MACE-MPA-0 (machine-learned potential) predicts that TaHfCSi [R3m, rhombohedral] has a formation energy of -0.60 eV per atom.

DFT (PBEsol) gives Co3RuSi4 [R3] a formation energy of -0.68 eV per atom.

DFT (PBEsol) predicts that TiWCSi [R3m, rhombohedral] has a formation energy of -0.41 eV per atom.

optB88-vdW predicts that TaZr3C4 [Pm-3m, cubic] (remark: doubtful: it includes the strain energy of another functional's geometry) has a formation energy of -0.99 eV per atom.

DFT (PBEsol) predicts that NiPdCs4Sb4 [C2/m, monoclinic] has a formation energy of -0.43 eV per atom.

PET-OMat-S (machine-learned potential) predicts that ZnSnN2 [Pca21] has a formation energy of 0.05 eV per atom.

PET-OMat-S (machine-learned potential) gives TiW [R-3m] a formation energy of 0.27 eV per atom.

DFT-LDA gives ReNbS3Se [P3m1, trigonal] (remark: doubtful: it includes the strain energy of another functional's geometry) a formation energy of -0.76 eV per atom.

DFT (PBE) predicts that ZnMg2 [P-6m2, hexagonal] has a formation energy of 0.00 eV per atom.

DFT-LDA gives AlFe3H [Pm-3m, cubic] a formation energy of -0.25 eV per atom.

PBE+D3(BJ) predicts that PbSiSb2 [R3m, rhombohedral] has a formation energy of 0.30 eV per atom.

MACE-MPA-0 (machine-learned potential) gives MgGeNAs [P3m1, trigonal] a formation energy of -0.40 eV per atom.

PET-OMat-S+D3(BJ) (machine-learned potential) gives Al4GaAs5 [R3m, rhombohedral] a formation energy of -0.39 eV per atom.

RPBE gives WZrC [Ima2, orthorhombic] a formation energy of 0.08 eV per atom.

When SnSb2Te4 (R-3m) is measured, the formation enthalpy is -143.6 kJ/mol (powder, 298 K, EMF of concentration cells). MACE-MPA-0 (machine-learned potential) gives SnSb2Te4 [I-4m2] a formation energy of -0.11 eV per atom.

DFT-LDA predicts that wurtzite SiGe has a formation energy of 0.04 eV per atom.

DFT (PBE) gives MgGeN2 [R-3m, rhombohedral] (remark: doubtful: it includes the strain energy of another functional's geometry) a formation energy of -0.32 eV per atom.

DFT (PBEsol) predicts that HgSTe4 [Pmmn, orthorhombic] (remark: doubtful) has a formation energy of 0.13 eV per atom.

SevenNet-l3i5 (machine-learned potential) gives CoRuCr6N2 [P4/mmm, tetragonal] a formation energy of -0.21 eV per atom.

PBE+D3(BJ) predicts that Cd3PbSe4 [Cm, monoclinic] (remark: doubtful: it includes the strain energy of another functional's geometry) has a formation energy of -0.47 eV per atom.

DFT (PBE) gives VMoC2 [Pmma, orthorhombic] a formation energy of -0.11 eV per atom.

PBE+U predicts that Ni3TiLi4O8 [C2/m, monoclinic] has a formation energy of -2.01 eV per atom.

RPBE gives PtTi3S8 [R-3m, rhombohedral] (remark: doubtful: it includes the strain energy of another functional's geometry) a formation energy of -0.90 eV per atom.

MACE-MPA-0+D3(BJ) (machine-learned potential) gives LaGaBi2O6 [R3] a formation energy of -2.09 eV per atom.